Computed values

Experimentally, Li4GeS4 (Pnma) has a = 14.034, b = 7.755, c = 6.15 Å (diffraction, on the paper's own axes).
Q: What does revPBE+D3 give for thio-LISICON Li$_{4}$GeS$_{4}$?
A: The lattice constant a is 13.772 Å, the lattice constant b is 7.525 Å and the lattice constant c is 5.976 Å.

As measured, LaAgSb2 (P4/nmm) has a = 4.391, c = 10.848 Å (tetragonal ZrCuSi2-type, powder XRD).
Q: What does B3LYP give for LaAgSb$_{2}$ (space group P4/nmm)?
A: The lattice constant a is 4.452 Å and the lattice constant c is 11.393 Å.

Experiment gives Cr2GaC (P63/mmc) a = 2.884, c = 12.605 Å (powder XRD).
Task: estimate the rVV10 result for Cr$_{2}$GaC (space group P6$_{3}$/mmc).
Answer: lattice constant a 2.896 Å and lattice constant c 12.560 Å

In the lab, MnFe2O4 (Fd-3m) shows a = 8.474 Å (spinel, synthetic).
Task: estimate the r²SCAN+D4 result for jacobsite (MnFe$_{2}$O$_{4}$).
Answer: lattice constant a 8.456 Å

Measurements on Ba3Zr2S7 (P42/mnm) find a = 7.071, c = 25.418 Å (n=2 Ruddlesden-Popper, tetragonal, single crystal, 100 K, single-crystal X-ray diffraction).
Q: What does rev-vdW-DF2 give for Ruddlesden-Popper Ba$_{3}$Zr$_{2}$S$_{7}$ (space group P4$_{2}$/mnm)?
A: The lattice constant a is 7.093 Å and the lattice constant c is 25.270 Å.

Task: estimate the HSEsol result for Cs$_{2}$Hg$_{3}$I$_{8}$ (space group Cm).
Answer: lattice constant a 7.379 Å, lattice constant b 21.954 Å, lattice constant c 7.795 Å and cell angle β 109.42 degrees

In experiments on CeS (Fm-3m), a = 5.778 Å (diffraction).
Task: estimate the RPBE result for CeS (space group Fm-3m).
Answer: lattice constant a 5.758 Å

When V6O13 (C2/m) is measured, a = 11.922, b = 3.68, c = 10.138 Å (on the paper's own axes).
Task: estimate the DFT (PBE) result for V$_{6}$O$_{13}$ (space group C2/m).
Answer: lattice constant a 11.926 Å, lattice constant b 3.683 Å, lattice constant c 10.250 Å and cell angle β 100.71 degrees

Task: estimate the r²SCAN+D3 result for Pr$_{3}$Ga$_{3}$Ge$_{2}$O$_{10}$S$_{3}$ (space group P$\bar{6}$2c).
Answer: lattice constant a 10.062 Å and lattice constant c 7.390 Å

Q: What does r²SCAN+D3 give for K2EuSiSe5 (space group P21/c)?
A: The lattice constant a is 11.608 Å, the lattice constant b is 9.773 Å, the lattice constant c is 8.818 Å and the cell angle β is 91.30 degrees.

Experiment gives CuSiO3·H2O (R-3) a = 14.66, c = 7.83 Å (dioptase).
Q: What does r²SCANh give for dioptase (CuSiO$_{3}$·H$_{2}$O)?
A: The lattice constant a is 14.555 Å and the lattice constant c is 7.736 Å.

Experiment gives CsBr (Pm-3m) a = 4.296 Å (CsCl type).
Task: estimate the MS2 result for CsCl-type CsBr (space group Pm-3m).
Answer: lattice constant a 4.321 Å

When Cr3Ga (Pm-3n) is measured, a = 4.652 Å.
Task: estimate the HSEsol result for A15 Cr$_{3}$Ga.
Answer: lattice constant a 4.914 Å

When Cr2GeC (P63/mmc) is measured, a = 2.95 Å (powder, X-ray diffraction).
Task: estimate the optB86b-vdW result for Cr2GeC MAX phase (space group P63/mmc).
Answer: lattice constant a 2.933 Å and lattice constant c 11.906 Å

In experiments on SrB4O7 (Pmn21), a = 10.706, b = 4.431, c = 4.237 Å (diffraction, on the paper's own axes).
Task: estimate the rev-vdW-DF2 result for SrB$_{4}$O$_{7}$ (space group Pmn2$_{1}$).
Answer: lattice constant a 10.736 Å, lattice constant b 4.439 Å and lattice constant c 4.250 Å

Measurements on Co2SiO4 (Pnma) find a = 10.296, b = 5.998, c = 4.781 Å (diffraction, on the paper's own axes).
Q: What does DFT (r2SCAN) give for olivine Co$_{2}$SiO$_{4}$?
A: The lattice constant a is 10.219 Å, the lattice constant b is 5.979 Å and the lattice constant c is 4.784 Å.